Cs2NaYbCl6 (Fm-3m): calculated and measured properties

Lattice constant a. Calculations give 10.58 Å with PBEsol and 10.74 Å with HSE06. Measurements give 10.671 Å (cubic double perovskite, 300 K, powder X-ray diffraction) and 10.59 Å (cubic elpasolite, 10 K, elastic neutron diffraction).